compound; symmetry; case; method; remark; result; measured
monoclinic SnMnI4; C2/m, No. 12; -; r2SCAN+U+rVV10; -; bulk modulus K 17 GPa; -
cubic Mn2Lu2O7; Fd-3m, No. 227; -; r2SCAN+U; -; formation energy -2.9 eV per atom; -
orthorhombic IrYbSb; Pnma, No. 62; (210)-oriented surface; RPBE; on (210), next to Ir and Yb; "RPBE activation energy for N2* dissociation 2.36 eV; dissociative adsorption barrier of gas-phase N2 (RPBE) 2.02 eV; ETS for N2 dissociation in RPBE 2.023 eV"; -
orthorhombic Sc2Ra2O5; Pbam, No. 55; -; DFT-HSE06; -; calculated band gap 4.0 eV; -
tetragonal VK3O4; I-42m, No. 121; no spin; DFT-r2SCAN; -; mean atomic volume 18 Å³ per atom; VK3O4 (I-42m): volume = 17.82 Å³/atom (diffraction)
tetragonal Nb5Ta2; I4/mmm, No. 139; -; r2SCAN+rVV10; -; formation energy 0.0 eV per atom; -
hexagonal Al3NiHf5; P6_3/mcm, No. 193; -; DFT-r2SCAN; -; magnetization M 0.2 μB/atom; -
tetragonal SnCdAg2Te4; I-4, No. 82; carriers: holes; DFT-HSE06; -; "smallest eigenvalue of the HSE06 hole effective mass tensor 0.43 m_e; mh* in the heaviest direction (HSE06) 0.52 m_e; assured valence-band density of states effective mass at the HSE06 level 0.45 m_e; hole Fermi surface complexity factor (HSE06) 0.9; assured Nv*K* for holes (HSE06) 0.9; min[E_VB1(k) − E_VB2(k)] for the top two valence bands near the VBM (HSE06) 0.04 eV"; -
rutile TiO2; -; -; r2SCANh; -; magnetization M 0.0 μB/atom; -
rhombohedral AlZnAsSe; R3m, No. 160; -; r2SCAN+rVV10; -; "ρ_calc 4.53 g/cm3; E_compound − E_competing phases 1 meV per atom; cohesive energy (E_coh) 3.51 eV per atom"; -
triclinic Al4In4Cu8PTe15; P1, No. 1; -; DFT-r2SCAN; -; formation energy -0.4 eV per atom; -
Y4HfN5; C2/m; -; DFT-r2SCAN; -; "ρ_calc 7.23 g/cm3; E_compound − E_competing phases 3 meV per atom; cohesive energy (E_coh) 6.66 eV per atom; density of states at the Fermi level 0.13 per eV per atom"; -
orthorhombic In3Rh4La2; Cmce, No. 64; (101)-oriented surface; DFT-r2SCAN; -; specific surface energy 1.2 J m-2; -
orthorhombic W2C; -; (121)-oriented surface; DFT-r2SCAN; -; WF 4.8 eV; W2C (phase not stated): work function = 4.58 eV (Richardson constant 190 A/cm2K2)
tetragonal Al24Ti7Li; P4/mmm, No. 123; -; DFT-r2SCAN; -; "shear elastic modulus 90 GPa; E-modulus 211 GPa"; -
monoclinic Ru9CoTc3; Pm, No. 6; (10-2)-oriented surface; DFT-r2SCAN; -; specific surface energy 2.7 J m-2; -
NaPb31Se32; Pm-3m; -; r2SCAN+rVV10; -; "shear elastic modulus 27 GPa; E-modulus 70 GPa"; -
HfZr3C4; Pm-3m; (100) surface; RPBE; -; "hydrogen adsorption energy calculated with the RPBE functional -0.46 eV; ΔE_OH* (RPBE) 0.073 eV; DFT-RPBE adsorption energy of atomic hydrogen minus that of OH -0.54 eV"; -
ZrMo2O8; C2/m; -; optB86b-vdW; -; formation energy -2.5 eV per atom; -
Ca2CdSe3; Cc; -; r2SCAN+rVV10; -; "shear elastic modulus 6 GPa; E-modulus 17 GPa"; -
monoclinic GaCuOS; P2_1/c, No. 14; (100)-oriented surface; DFT-r2SCAN; -; VBM depth below vacuum 4.5 eV; -
rhombohedral Rh4FeSi2; R-3m, No. 166; (01-15)-oriented surface; DFT-r2SCAN; -; WF 4.7 eV; -
ErMoB3; P21/m; -; DFT-r2SCAN; 4f moments left out; magnetization M 0.0 μB/atom; -
orthorhombic SrSiO3; P2_12_12_1, No. 19; -; G₀W₀@r2SCAN; -; calculated Eg (G0W0) 7.87 eV; -